Within HSE06, Ti<sub>2</sub>RhNi (P4/mmm) (in the Sc<sub>2</sub>RhNi lattice) is found to have a calculated band gap E<sub>g</sub> of 0.00 eV.

NaLaSn2O6 (R3) was studied in HSE06, where its calculated band gap E<sub>g</sub> equals 3.89 eV.

Sc<sub>6</sub>SnSiO<sub>2</sub> (Fm-3m) was studied in HSE12s, where its calculated band gap E<sub>g</sub> equals 0.00 eV.

Within AM05, SnO<sub>2</sub> (Ama2) is found to have a calculated band gap E<sub>g</sub> of 2.48 eV. In experiments on SnO2 (phase not stated), the band gap is 3.6 eV (macroscopic bulk).

Ba2Bi2O5 (P21/c) was studied in PBEsol, where its calculated band gap E<sub>g</sub> equals 1.93 eV.

Cr<sub>2</sub>Mn<sub>3</sub>Al (P4/mmm) was studied in HSEsol, where its calculated band gap E<sub>g</sub> equals 0.00 eV.

BaSrPt<sub>2</sub>Ge<sub>6</sub> (Amm2) was studied in vdW-DF-cx, where its calculated band gap E<sub>g</sub> equals 0.00 eV.

B<sub>2</sub>ClBr<sub>5</sub> (Pm) (under an applied pressure of 8 GPa) was studied in r2SCAN+D3(BJ), where its calculated band gap E<sub>g</sub> equals 3.26 eV.

Within mBJ, MgCdZn<sub>2</sub>Se<sub>2</sub>S<sub>2</sub> (C2) (-2.25% equibiaxial strain in (001)) is found to have a calculated band gap E<sub>g</sub> of 3.12 eV.

HfSiC<sub>2</sub> (P3m1) (uniaxial [0001] strain of -1%) was studied in MN12-SX, where its calculated band gap E<sub>g</sub> equals 2.17 eV.

Within mBJ, ScSbGa<sub>2</sub>O<sub>6</sub> (Pcc2) is found to have a calculated band gap E<sub>g</sub> of 3.47 eV.

Within DSH, CsRbIn<sub>2</sub>O<sub>2</sub> (Cm) is found to have a calculated band gap E<sub>g</sub> of 1.78 eV.

Within N12, Ni<sub>3</sub>CuSn<sub>2</sub> (P6/mmm) is found to have a calculated band gap E<sub>g</sub> of 0.00 eV.

AgGaSe<sub>2</sub> (P-4m2) (ε = +2.4% along [110], all other strain components zero) was studied in r2SCAN, where its calculated band gap E<sub>g</sub> equals 0.22 eV. As measured, unstrained AgGaSe2 (chalcopyrite, I-42d) has a band gap of 1.8 eV (298 K, direct).

Ba<sub>3</sub>In<sub>2</sub>O<sub>6</sub> (I4/mmm) was studied in HSE06, where its calculated band gap E<sub>g</sub> equals 2.14 eV. As measured, it has a band gap of 2.8 eV (tetragonal, powder).

Within HSE06, Rb<sub>2</sub>Be<sub>2</sub>Br<sub>5</sub>Cl (Cm) is found to have a calculated band gap E<sub>g</sub> of 5.56 eV.